DFT (PBEsol) gives Sc2Te3 (C2/c) (+2% biaxial strain in the (001) plane) a volume of 25.7 Å³ per atom. Experimentally, unstrained Sc2Te3 (Fddd) has a volume of 29.41 Å³/atom (298 K, diffraction).
DFT (PBEsol) gives monoclinic LaHO2 (P2_1/m) (biaxially strained by -4.5% in the (001) plane, cell otherwise fixed) a CBM effective mass of 0.70 m0.
DFT (PBE) gives cubic lanthanum dititanate (Fd-3m) (in the unit cell of La2Zr2O7) a CBM effective mass of 0.96 m0.
r²SCAN+D4 gives trigonal ordered AlTe0.5Se0.25S0.25 (P3m1) a volume of 27.4 Å³ per atom.
DFT (r2SCAN) gives tetragonal Ba3Ti2SnO9 (P4/mmm) (8 GPa) (remark: doubtful) a reciprocal of the direction-averaged inverse hole effective mass of 1.373 m0.
PBEsol+D3(BJ) gives a 2D sheet of silicon phosphide (in the unit cell of GeP) a CBM depth below vacuum of 4.26 eV.
DFT-LDA gives orthorhombic Mg2ZrGeO6 (Pmm2) (remark: doubtful: it includes the strain energy of another functional's geometry) an E_form of -2.69 eV atom⁻¹.
DFT (PBE) predicts that TiNbVN3 (Imm2) (+3% uniaxial strain along [100], other dimensions held) has a density of states within about 0.2 eV of the Fermi energy of 0.610 states/eV per atom, a spin polarization near the Fermi level of 22.42 %, a largest local magnetic moment (spin contribution) of 0.991 μ_B, a total energy per atom referenced to zero strain of 11.96 meV atom⁻¹ and a uniaxial tensile stress (negative in compression) of 12.46 GPa.
GFN1-xTB (tight binding) gives orthorhombic Al3PAs2 (Imm2) a shear modulus (VRH average) of 31.76 GPa, an isotropic Young's modulus in the Voigt–Reuss–Hill (VRH) scheme of 82.51 GPa, a Poisson's ratio (Voigt–Reuss–Hill average) of 0.299, a HV (empirical estimate) of 4.796 GPa, a longitudinal acoustic velocity (polycrystalline average) of 5.734 km s⁻¹ and a speed of sound (shear waves, polycrystal) of 3.070 km s⁻¹.
DFT (r2SCAN) gives Mg2FeGaO5 (Ima2) a largest local magnetic moment (spin contribution) of 4.010 μ_B.
MACE-MPA-0 (machine-learned potential) gives monoclinic Pd2InSb (P2_1) (4 GPa) a volume of 18.2 Å³ per atom.
PBE+D3(BJ) gives rhombohedral ordered In0.5GaAl0.5Se3 (R3) an E_form of -0.53 eV atom⁻¹.